Calculated properties

| Crystal | Symmetry | System | Functional | Remark | Result | experiment |
|---|---|---|---|---|---|---|
| As2 Mo1 | C2/m, #12 | - | PBEsol | - | N(E) within ~0.2 eV of E$_F$ 0.351 states/eV per atom; Voigt–Reuss–Hill shear modulus 95.56 GPa; isotropic Young's modulus in the Voigt–Reuss–Hill (VRH) scheme 238.1 GPa; Hill-averaged Poisson ratio 0.246; longitudinal sound velocity v$_l$ (polycrystalline) 5.882 km/s; transverse acoustic velocity v$_T$ in polycrystalline form 3.415 km/s | - |
| zincblende ZnTe | - | uniaxial strain ε = +1.2% along [001] | r²SCAN | - | average volume per atom 28.6 Å³/atom | unstrained ZnTe (F-43m): volume = 28.22 Å³/atom (diffraction) |
| ordered AlTlS$_{0.5}$Se$_{1.5}$ | P3m1, #156 | - | r²SCAN | - | lowest optical phonon frequency at Γ (imaginary shown as negative) 30.96 cm-1 | - |
| Be1 S2 Zn1 | Pmc2$_1$, #26 | - | r²SCAN | - | harmonic mean of the directional hole effective masses 0.603 m_e | - |
| Ge2 La1 Pd1 Si1 | I4mm, #107 | -2% isotropic strain within the (100) plane | MACE-MPA-0 (machine-learned potential) | - | E$_{strain}$ 7.550 meV/atom; average in-plane stress (σ$_{xx}$ + σ$_{yy}$)/2 (tensile > 0) -3.109 GPa | - |
| ordered In$_2$Se$_{2.5}$S$_{0.5}$ | Cm, #8 | uniaxial strain ε = +1.2% along [010] | r2SCAN+D3(BJ) | - | E$_{strain}$ 0.986 meV/atom; uniaxial tensile stress (negative in compression) 1.021 GPa | - |
| Pt6GaGe | I-42m | - | MACE-MPA-0 (machine-learned potential) | - | average volume per atom 15.4 Å³/atom | - |
| Al3 Pd2 Rh1 Zr3 | P$\bar{6}$2m, #189 | - | HSE06 | doubtful: it includes the strain energy of another functional's geometry | formation energy from the elements -0.94 eV atom⁻¹ | - |
| Tl1 V2 | I4/mmm, #139 | - | optB88-vdW | - | formation energy from the elements 0.28 eV atom⁻¹ | - |
| In1 P1 S4 | I$\bar{4}$, #82 | uniaxially strained by +1.5% along [001], zero transverse strain | r²SCAN | - | avg. NN distance r$_{NN}$ 2.121 Å; shortest In nearest-neighbour distance 2.502 Å; distance from indium to the furthest atom in its first coordination sphere 2.502 Å | - |
| C7 Pb1 Si6 | I$\bar{4}$m2, #119 | - | PBEsol | - | formation energy from the elements 0.06 eV atom⁻¹ | - |
| Sb1 Si1 V1 | P4/nmm, #129 | - | PBEsol | doubtful | room-temperature resistivity 21.4 micro-ohm cm | - |
| ordered Sr$_{1.5}$Ca$_{2.5}$RuN$_4$ | P1, #1 | - | r²SCAN | - | formation energy from the elements -0.69 eV atom⁻¹ | - |
| Cu3 O2 Rb1 | P$\bar{3}$m1, #164 | - | PBEsol | - | average volume per atom 19.2 Å³/atom | - |
| VFe | Pm-3m | - | SCAN | doubtful | net spin moment 0.38 Bohr magnetons per atom | saturation moment per atom = 0.49 μB (CuZn type, 0 K, ordered state) |
| Al2 Rh1 Ru2 Ti1 | Cmmm, #65 | - | r²SCAN | - | average volume per atom 13.6 Å³/atom | - |